{"compound": "Ti2SBr4", "space_group": "Cm", "method": "r2SCAN+rVV10", "magnetic moment [μ_B/atom]": 0.00}
{"compound": "NiPd3Zn", "space_group": "Cmmm", "method": "DFT (r2SCAN)", "remark": "the magnetic order is undecided", "highest magnetic moment on any atom [μB]": 1.02, "magnetisation μ_0M [T]": 0.23, "modulus of the electron spin polarization P(E_F) [%]": 37, "FM stabilisation energy against the most favourable competing order [meV per magnetic atom]": 4}
{"compound": "gallium selenide", "space_group": "C2/m", "lab value": "GaSe (phase not stated): band gap = 2.0 eV (approximate value)", "method": "HSE06+D3", "calculated VBM–CBM gap [eV]": 2.08}
{"compound": "Ge₅As₂Te₈", "space_group": "P3̄m1", "method": "r2SCAN+rVV10", "ΔH_f [eV per atom]": -0.01}
{"compound": "Ag2GeS3", "space_group": "Cmc21", "lab value": "band gap = 1.98 eV (optical absorption edge)", "method": "DD-RSH-CAM with spin-orbit coupling", "calculated VBM–CBM gap [eV]": 2.05}
{"compound": "KAu₂Zn₃ intermetallic", "space_group": "P6/mmm", "method": "DFT (r2SCAN)", "ΔH_f [eV per atom]": -0.23}
{"compound": "Cu3Au-type Pt₃Sn", "method": "DFT (PBE)", "magnetic moment [μ_B/atom]": 0.00}
{"compound": "Mg₂PdPt intermetallic", "space_group": "P4/mmm", "method": "DFT (r2SCAN)", "modulus of elasticity in shear [GPa]": 57, "modulus of elasticity [GPa]": 147}
{"compound": "NaLi₂MgAlS₄", "space_group": "Cc", "method": "r2SCANh", "magnetic moment [μ_B/atom]": 0.00}
{"compound": "nitronium nitrate (dinitrogen pentoxide)", "space_group": "P6₃/mmc", "method": "r2SCAN+rVV10", "incompressibility [GPa]": 27}
{"compound": "zirconium triiodide", "space_group": "P6₃/mcm", "method": "hybrid DFT (HSE06)", "calculated VBM–CBM gap [eV]": 0.00}
{"compound": "ordered Zr₀.₅Ti₀.₅Ni₃", "space_group": "P6₃/mmc", "method": "DFT (r2SCAN)", "magnetic moment [μ_B/atom]": 0.00}
{"compound": "SrPt2Ge2", "space_group": "P4/nmm", "method": "DFT (r2SCAN)", "crystal density [g/cm^3]": 10.51, "energy above the convex hull of competing phases [meV atom⁻¹]": 9, "cohesive energy E_c [eV per atom]": 5.03, "density of states at the Fermi energy [per eV per atom]": 0.42}
{"compound": "WSeS", "space_group": "R3m", "lab value": "WSeS (R3m): optical gap = 1.77 eV (film, 1 layer, 295 K, micro-photoluminescence peak)", "method": "vdW-DF-cx", "calculated VBM–CBM gap [eV]": 0.90}
{"compound": "MoReB (molybdenum rhenium boride)", "space_group": "Ima2", "method": "DFT (r2SCAN)", "average volume per atom [Å³ per atom]": 11.8}
{"compound": "Mn2(CN2)S", "space_group": "P-6m2", "method": "hybrid DFT (HSE06)", "calculated VBM–CBM gap [eV]": 2.72}